DFT results

orthorhombic PdKRbBr$_{4}$ in Pmmm (at 3 GPa) was studied in PET-MAD-S 1.6 (machine-learned potential), where its wavenumber of the lowest-lying optical phonon at the Brillouin zone centre (negative if imaginary) equals 70.52 1/cm. tetragonal HgLi$_{2}$Br$_{4}$ in P$\bar{4}$2m was studied in r²SCAN+D3(BJ)-ATM (remark: without LO-TO splitting), where its highest optical phonon frequency at Γ equals 346 1/cm. ZnGeS2 in P3m1 was studied in r²SCAN+rVV10, where its density ρ equals 4.132 g cm⁻³, its mean nearest-neighbour distance equals 2.381 Å, its lattice parameter a equals 3.777 Å, its unit-cell edge length c equals 6.573 Å and its mean radius of the first coordination shell around the sulfur site equals 2.412 Å. Within GGA-PBEsol, Cr3Si-type Nb$_{3}$Sb (+1.2% biaxial strain in the (110) plane) is found to have a calculated band gap of 0.0 eV. In the lab, unstrained Nb3Sb (Pm-3n) shows a band gap of 0 eV (a metal, no gap). Within rVV10, rhombohedral Sc$_{2}$MgSe$_{4}$ in R$\bar{3}$m is found to have a conduction-band effective mass of 1.91 m0. triclinic PbZrCaO$_{5}$ in P$\bar{1}$ (+2.4% uniaxial strain along [100], other dimensions held) was studied in DD-RSH-CAM+SOC, where its calculated band gap equals 3.9 eV. Within GGA-PBEsol, tetragonal Al$_{2}$GaP$_{2}$As in I$\bar{4}$m2 (remark: without LO-TO splitting) is found to have a highest optical phonon frequency at Γ of 437 1/cm. Within GGA-PBEsol, monoclinic ordered AgGaS$_{0.5}$Se$_{1.5}$ in C2 (+1.6% biaxial strain in the (001) plane) is found to have a calculated band gap of 0.4 eV. Within HSE06 hybrid DFT, tetragonal CaCs$_{2}$H$_{2}$F$_{2}$ in I4/mmm (at 4 GPa) is found to have a calculated band gap of 4.6 eV. Within HSE06 hybrid DFT, orthorhombic Ta$_{3}$TiSi$_{2}$ in Fmm2 (+0.5% biaxial strain in the (001) plane) is found to have a wavenumber of the lowest-lying optical phonon at the Brillouin zone centre (negative if imaginary) of 113.3 1/cm. rhombohedral GaCuPdBa in R3m (-3% biaxial strain in the (0001) plane) was studied in PET-OMAD-S (machine-learned potential), where its wavenumber of the lowest-lying optical phonon at the Brillouin zone centre (negative if imaginary) equals 52.83 1/cm. BaTiF6 in Fm-3m was studied in HSE06 hybrid DFT, where its calculated band gap equals 7.3 eV. monoclinic ordered Ba$_{0.5}$Ca$_{0.5}$InAs$_{0.5}$P$_{0.5}$ in C2/m (on the lattice of BaCaAg2AsP) was studied in GGA-PBEsol, where its wavenumber of the lowest-lying optical phonon at the Brillouin zone centre (negative if imaginary) equals -31.65 1/cm. Within GGA-PBEsol, LiLuSTe in P3m1 is found to have a single-crystal elastic constant C13 of 25.69 GPa, a single-crystal elastic constant C33 of 62.30 GPa, a single-crystal elastic constant C44 of 5.70 GPa, a Hill-averaged Poisson ratio of 0.350, a longitudinal wave speed c$_{L}$ in a polycrystal of 3.304 km/s and a speed of sound (shear waves, polycrystal) of 1.586 km/s. rocksalt InTe (+4.5% shear strain between [001] and [110]) was studied in GGA-PBEsol, where its wavenumber of the lowest-lying optical phonon at the Brillouin zone centre (negative if imaginary) equals 87.94 1/cm. rhombohedral Zn$_{2}$Cd$_{2}$BeTe$_{5}$ in R3m (on the lattice of BeHg2Zn2Te5) was studied in HSE06 hybrid DFT, where its calculated minimum direct energy gap equals 1.833 eV. MgAuZn in Imma was studied in HSE06 hybrid DFT, where its DOS near E$_{F}$ (about ±0.2 eV) equals 0.224 states/eV per atom. Within AM05, tetragonal ZnIrFe$_{2}$ in P4/mmm is found to have a calculated band gap of 0.0 eV. Within HSE06 hybrid DFT, NaHBrI in Pm is found to have a calculated minimum direct energy gap of 4.554 eV. Within vdW-DF-C09, ScAl2N3 in Imm2 is found to have a hole conductivity effective mass (directional harmonic mean) of 2.118 m0. Within SevenNet-l3i5+D3(BJ) (machine-learned potential), monoclinic ordered GeS$_{0.5}$Se$_{1.5}$ in Cm (-2.4% biaxial strain in the (001) plane) (remark: doubtful: it relaxed to a cell whose proportions differ from the given one's by over 8%) is found to have a volume per atom of 26 Å^3/atom. Within DFT-LDA, rhombohedral ordered CdS$_{0.25}$Se$_{0.25}$Te$_{0.5}$ in R3m (+0.5% biaxial strain in the (0001) plane) is found to have a volume per atom of 30 Å^3/atom. tetragonal NaLaOS in P4/nmm was studied in HSE06 hybrid DFT, where its calculated band gap equals 4.2 eV. Ruddlesden-Popper ZrBa$_{2}$O$_{4}$ in I4/mmm was studied in rev-vdW-DF2, where its volume per atom equals 17 Å^3/atom. As measured, it has a volume of 17.16 Å³/atom (diffraction). orthorhombic AgNa$_{2}$Br$_{3}$ in Immm was studied in GGA-PBEsol (remark: doubtful), where its hole conductivity effective mass (directional harmonic mean) equals 1.233 m0. tetragonal CuCaSr$_{2}$ in P4mm was studied in SevenNet-0 (machine-learned potential), where its volume per atom equals 36 Å^3/atom. Within HSE06 hybrid DFT, Cs2Ca2AsP in P4mm is found to have a calculated band gap of 2.3 eV. Within DSH, cubic HgRb$_{2}$Te in Fm$\bar{3}$m (on the lattice of K2HgTe) is found to have a calculated minimum direct energy gap of 2.987 eV. Within GGA-PBEsol, hexagonal CuNiTa in P$\bar{6}$m2 is found to have a single-crystal elastic constant C13 of 119.7 GPa, a single-crystal elastic constant C33 of 398.5 GPa, a single-crystal elastic constant C44 of 57.93 GPa, a ħω_p (directional average) of 5.725 eV, a bare in-plane plasma frequency ω$_{p}$,ab of 5.251 eV and an ω$_{p}$ ∥ c of 6.573 eV. monoclinic Au$_{2}$InSb in Pm (+0.75% uniaxial strain along [010]) was studied in HSE06 hybrid DFT (remark: doubtful: it relaxed to a cell whose proportions differ from the given one's by over 8%), where its volume per atom equals 22 Å^3/atom. Within GGA-PBEsol, tetragonal GaTi in P4/mmm is found to have a volume per atom of 17 Å^3/atom. Within r²SCAN+SOC, tetragonal Au$_{2}$YSi$_{2}$ in I4/mmm is found to have a volume per atom of 18 Å^3/atom.